Computed values

crystal; symmetry; system; theory; remark; result; observed
Hf4AlC2As; No. 187; -; DFT-r2SCAN; -; volume per atom 16.1 Å^3/atom; -
MnFeSe2 (manganese iron selenide); No. 115; -; r2SCAN+rVV10; doubtful; volume per atom 18.5 Å^3/atom; -
ScCoZn; Imma; +2% biaxial strain in the (100) plane; DFT-PBEsol; -; volume per atom 14.6 Å^3/atom; -
SrGaSiH; No. 156; -2.4% (10-10) biaxial strain; DFT-HSE06; -; volume per atom 18.1 Å^3/atom; unstrained SrGaSiH (P3m1): volume 19.00 Å³/atom (diffraction)
Rb6GaBAs4; No. 5; -; DFT-PBEsol; doubtful; directional harmonic mean hole mass ⟨1/mh*⟩⁻¹ 2.502 m_0; -
iron monoboride; No. 62; up-down-up-down spin configuration; DFT-HSE06; -; magnetic moment per atom 0.00 μB/atom; FeB (Pnma): saturation moment per atom 0.56 μB (extrapolated to 0 K)
Pb3Cd2S5 (lead cadmium sulfide); No. 139; -; DFT (LDA); -; volume per atom 22.6 Å^3/atom; -
intermetallic NiAuPd3Al; No. 187; at the lattice parameters of NiAuPd3In; DFT-PBEsol; -; DOS within ~0.2 eV of EF 0.534 states/eV per atom; -
Ag3NbSeTe3; No. 160; Cm-ordered, unlike-pair fraction 50%; DFT-HSE06; -; volume per atom 33.2 Å^3/atom; -
VWMo2Se8 (vanadium tungsten molybdenum selenide); No. 44; -; r2SCAN+D3(BJ); -; "mass per unit volume 7.210 g/cm3; average distance from each atom to its closest neighbor 2.508 angstrom; a-axis lattice constant 3.306 angstrom; b 25.73 angstrom; c-axis length 5.732 angstrom; average of the 6 shortest interatomic distances from the V site 2.485 angstrom"; -
ordered GaSe0.625S0.375; No. 156; external pressure of 1 GPa; MACE-MPA-0+D3(BJ) (machine-learned potential); -; volume per atom 23.3 Å^3/atom; -
MgAg2GeSe4; No. 1; -; sX-LDA; -; "strong optical absorption onset E_onset at 10 μm⁻¹ 1.968 eV; reflectivity R(λ = 589 nm) 25.52 %; refractive index at a wavelength of 589 nm 2.901; optical constant k at λ = 589 nm 0.602; refractive index at a wavelength of 193 nm 2.423; optical constant k at λ = 193 nm 1.498"; -